DFT results

Compound  Symmetry  Case  Method  Remark  Cell volume per atom [Å³/atom]  lab value
CaNdFeO4  Cmc2_1  -  PBE+U  -  13.1  -
In2GaSb3  I-4m2  -  PET-OMAD-S (machine-learned potential)  -  32.5  -
Sr2Mn3O5  C2/m  -  PBE+U  -  14.2  -
In3Bi  Fm-3m  -  PET-MAD-S 1.6 (machine-learned potential)  -  28.1  -
GeSc2Se4  I-4m2  -  MACE-MPA-0 (machine-learned potential)  -  23.9  -
HfZrO4  P-4m2  +1.2% uniaxial strain along [001]  PET-MAD-S 1.6 (machine-learned potential)  -  11.3  -
RuRhAl2  Fm-3m  -  r2SCAN  -  13.2  -
Ca3In2As4  Pnnm  -3% biaxial strain in the (010) plane  MACE-MPA-0 (machine-learned potential)  -  25.6  -
PbGeO2  P4mm  -  LDA  -  15.4  -
EuFe4Sn2  Pnnm  -  PBE+U  -  18.5  -
NaSbTe2  R-3m  -  PBE  -  32.9  -
MgCo7O8  P3m1  +0.75% uniaxial strain along [0001]  PBE  not the ground state  11.9  -
hexagonal ZnTe  P6_3mc  -1.5% biaxial strain in the (0001) plane  PBEsol  -  27.4  unstrained ZnTe (P63mc): volume 27.59 Å³/atom (diffraction)
Ru9Rh  P-6m2  -  PBEsol  -  13.3  -
Pb2AlSbO6  P4/mmm  -  AM05  -  12.1  -
AgCuS  Pnma  +1% uniaxial strain along [010]  PET-OMAD-S+D3(BJ) (machine-learned potential)  doubtful: it relaxed to a cell whose proportions differ from the given one's by over 8%  15.7  unstrained AgCuS (Pmc21): volume 17.63 Å³/atom (120 K, diffraction)
WMoO6  P4/nmm  P4/nmm order with 33% unlike pairs  PET-OMAD-S (machine-learned potential)  -  14.0  -
Ni3AuO4  P4_2mc  -  PBE+U  -  11.5  -
MgSnO2  Imma  -  PBE+D3(BJ)  -  16.4  -
Cs2Te  Fm-3m  -  LDA  -  53.0  -
Cd3Hg3Zn2Se8  Cmm2  +2.4% biaxial strain in the (001) plane  PET-OMat-S (machine-learned potential)  -  29.0  -
ideal β-cristobalite GeO2  -  -  PBE+D2  -  21.3  GeO2 (P42/mnm): volume 9.23 Å³/atom (diffraction)
CaTiO3  P4mm  -  PBEsol  doubtful: it relaxed to a cell whose proportions differ from the given one's by over 8%  11.7  CaTiO3 (Pnma): volume 11.18 Å³/atom (diffraction)
Au3CuSn4  P2/m  -  LDA  -  20.9  -